With evGW0@r²SCAN, we obtain for In5Al3P3As5 [Pm] a theoretical maximum gap around the Fermi energy of 1.548 eV and a theoretical HOMO-LUMO gap of 1.548 eV.

With M05, we obtain for a neutral P-on-As antisite (site 2 of 2) in Ga6NP3As2 [Pm] (24-atom cell) (remark: doubtful) a theoretical maximum gap around the Fermi energy of 0.941 eV and a theoretical HOMO-LUMO gap of 0.941 eV.

Calculations on a C dopant on a P site in PbKP [P63mc] (C doping level: 12.5%) with HSE yield a theoretical maximum gap around the Fermi energy of 0.314 eV, a theoretical HOMO-LUMO gap of 0.314 eV, a net magnetic moment of the simulation cell (spin only) of 1 μ_B and a largest on-site spin moment of 0.535 μ_B.

With r²SCAN+D4, we obtain for the neutral O interstitial in Cd4Mg2S3Se3 [P3m1] (36-atom supercell) a theoretical maximum gap around the Fermi energy of 1.528 eV and a theoretical HOMO-LUMO gap of 1.528 eV.

Calculations on a neutral Si vacancy in SnGe3Si2N8 [R-3m] (56-atom supercell) with DSH yield a theoretical maximum gap around the Fermi energy of 1.178 eV, a theoretical HOMO-LUMO gap of 0.526 eV, a net magnetic moment of the simulation cell (spin only) of 4 μ_B and a largest on-site spin moment of 0.658 μ_B.

With PBE0, we obtain for Sn6GeSi5 [P3m1] (remark: doubtful) a theoretical maximum gap around the Fermi energy of 0.785 eV and a theoretical HOMO-LUMO gap of 0.785 eV.

As measured, HInO2 (Pmn21) has an optical gap of 3.7 eV (at an unstated temperature, by diffuse reflectance, on a powder). Calculations on a Cd dopant on an In site in HInO2 [P213] (on 1 of 8 sublattice sites) with HSE yield a theoretical maximum gap around the Fermi energy of 2.665 eV, a theoretical HOMO-LUMO gap of 0.000 eV, a net magnetic moment of the simulation cell (spin only) of 1 μ_B and a largest on-site spin moment of 0.172 μ_B.

Measurements on undoped MoO3 (Pnma) find a band gap of 2.9 eV (direct). Calculations on a vanadium dopant on a Mo site in alpha-molybdenum trioxide [Pnma] (V doping level: 12.5%) with HSE (remark: doubtful: the run may have ended in a false, metastable or unconverged electronic or spin state) yield a theoretical maximum gap around the Fermi energy of 0.693 eV, a theoretical HOMO-LUMO gap of 0.000 eV, a net magnetic moment of the simulation cell (spin only) of 0.500 μ_B and a largest on-site spin moment of 0.473 μ_B.

Calculations on Al2GaP3 [Pmm2] with LDA yield a theoretical maximum gap around the Fermi energy of 1.460 eV and a theoretical HOMO-LUMO gap of 1.460 eV.

With M06-2X, we obtain for TiHf3S4Se4 [P-3m1] a theoretical maximum gap around the Fermi energy of 3.146 eV and a theoretical HOMO-LUMO gap of 3.146 eV.

With r²SCAN, we obtain for a Br dopant on a Te site (site 4 of 5) in Zn3CdMgTe5 [Imm2] (Br doping level: 20%) a theoretical maximum gap around the Fermi energy of 1.349 eV and a theoretical HOMO-LUMO gap of 0.000 eV.

With HSE, we obtain for a neutral Cd vacancy (site 1 of 2) in MgCd2Te3 [P21] (24-atom cell) a theoretical maximum gap around the Fermi energy of 1.581 eV, a theoretical HOMO-LUMO gap of 0.000 eV and a largest on-site spin moment of 0.368 μ_B.

With HSE, we obtain for ZrTl2Se3 [P21/m] a theoretical maximum gap around the Fermi energy of 1.099 eV and a theoretical HOMO-LUMO gap of 1.099 eV.

Calculations on a Sb dopant on a S site in sulfur trioxide (SO3) [P21/c] (on 1 of 8 sublattice sites) with HISS (remark: doubtful) yield a theoretical maximum gap around the Fermi energy of 3.541 eV.

Calculations on a Mn dopant on a Sc site in thortveitite-type scandium disilicate (on 1 of 6 sublattice sites) with r²SCAN (remark: doubtful) yield a theoretical maximum gap around the Fermi energy of 1.760 eV.

With HSE, we obtain for a neutral S vacancy in InGaSSe [Pmn21] (32-atom cell) a theoretical maximum gap around the Fermi energy of 0.984 eV and a theoretical HOMO-LUMO gap of 0.984 eV.

Calculations on NaFr2AsBr6 [Fm-3m] with r²SCAN yield a theoretical maximum gap around the Fermi energy of 2.737 eV and a theoretical HOMO-LUMO gap of 2.737 eV.

With HSE, we obtain for a neutral Li vacancy (site 2 of 3) in MoLi3O3F3 [R3] (40-atom supercell) a theoretical maximum gap around the Fermi energy of 4.702 eV, a theoretical HOMO-LUMO gap of 0.241 eV, a net magnetic moment of the simulation cell (spin only) of 1 μ_B and a largest on-site spin moment of 0.215 μ_B.

With MS0, we obtain for Cs2GeI4 [I4/mmm] a theoretical maximum gap around the Fermi energy of 1.048 eV and a theoretical HOMO-LUMO gap of 1.048 eV.

Calculations on a neutral Cl vacancy (next to 3 Mg) in AgMgCl3 [P21/m] (40-atom supercell) with HSE (remark: doubtful: a missing or small moment may come from starting with too little spin, or none) yield a theoretical maximum gap around the Fermi energy of 3.894 eV and a theoretical HOMO-LUMO gap of 0.000 eV.

With TASK, we obtain for Al2Ga3BAs6 [P1] a theoretical maximum gap around the Fermi energy of 1.022 eV and a theoretical HOMO-LUMO gap of 1.022 eV.

With r²SCAN0, we obtain for a neutral Mg vacancy in ZrMg2O4 [Fd-3m] (28-atom supercell) a theoretical maximum gap around the Fermi energy of 4.130 eV, a theoretical HOMO-LUMO gap of 1.827 eV, a net magnetic moment of the simulation cell (spin only) of 2 μ_B and a largest on-site spin moment of 0.482 μ_B.

With HSE, we obtain for a neutral In vacancy (site 2 of 3) in GaIn3ScN5 [R3m] (30-atom supercell) a theoretical maximum gap around the Fermi energy of 0.827 eV, a theoretical HOMO-LUMO gap of 0.827 eV, a net magnetic moment of the simulation cell (spin only) of 3 μ_B and a largest on-site spin moment of 0.789 μ_B.

With LDA, we obtain for Mg2SnSiN4 [I-4] (under -1.5% of biaxial strain in the (001) plane) a theoretical maximum gap around the Fermi energy of 2.422 eV and a theoretical HOMO-LUMO gap of 2.422 eV.

With MS-B86bl, we obtain for Tl2ScLaSe4 [P2/m] a theoretical maximum gap around the Fermi energy of 1.138 eV and a theoretical HOMO-LUMO gap of 1.138 eV.

Calculations on a Tl dopant on an In site in GaInSe2 [Pmma] (on 1 of 8 sublattice sites) with HSE06+D3(BJ) yield a theoretical maximum gap around the Fermi energy of 1.348 eV and a theoretical HOMO-LUMO gap of 1.348 eV.

Calculations on the neutral H interstitial in lithium metasilicate (Li2SiO3) [Cmc21] (36-atom supercell) with GGA-PBEsol yield a theoretical maximum gap around the Fermi energy of 4.787 eV and a theoretical HOMO-LUMO gap of 0.000 eV.

With HSE, we obtain for europium thiosilicate (Eu2SiS4) [P21/m] a theoretical maximum gap around the Fermi energy of 2.149 eV, a theoretical HOMO-LUMO gap of 2.149 eV and a largest on-site spin moment of 6.956 μ_B.

With evGW0@r²SCAN, we obtain for MgCd7Se6Te2 [C2] a theoretical maximum gap around the Fermi energy of 1.535 eV and a theoretical HOMO-LUMO gap of 1.535 eV.

Calculations on a neutral Li vacancy (4-fold site) in Tl2Li3Br5 [C2/m] (30-atom supercell) with GGA-PBEsol yield a theoretical maximum gap around the Fermi energy of 3.025 eV and a theoretical HOMO-LUMO gap of 0.000 eV.

Calculations on LuY2La3O9 [P3m1] with DD-r²SCANH yield a theoretical maximum gap around the Fermi energy of 4.492 eV and a theoretical HOMO-LUMO gap of 4.492 eV.

Calculations on a Cd dopant on a Tl site in ZrTl2Br6 [C2/m] (on 1 of 8 sublattice sites) with LDA yield a theoretical maximum gap around the Fermi energy of 1.569 eV and a theoretical HOMO-LUMO gap of 0.212 eV.